formula; symmetry; system; lab value; functional; remark; cell volume per atom [A^3/atom]
MnCoSn2O6; R3; ε_biax = -3.6% in the (0001) plane; -; MACE-MPA-0 (machine-learned potential); -; 12
lithium thioindate; P3m1; -; LiInS2 (Pna21): volume 22.43 Å³/atom (diffraction); MACE-MPA-0 (machine-learned potential); -; 24
InBNAs; P3m1; under 0.5 GPa; -; rev-vdW-DF2; -; 15
PtPdSi; F-43m; -; -; DFT-LDA; -; 15
silica; I4/mmm; -; SiO2 (P3221): volume 12.56 Å³/atom (diffraction); GGA-PBEsol; -; 18
Nb2CrO6; P42/mnm; -; -; PBE+U; -; 12
cubic Ba2BiTaO6; -; -; -; PET-OMAD-S (machine-learned potential); -; 16
cubic potassium hexabromorhenate; -; ε_biax = +2% in the (111) plane; unstrained K2ReBr6 (Fm-3m): volume 31.65 Å³/atom (diffraction); MACE-MPA-0 (machine-learned potential); not the ground state; 35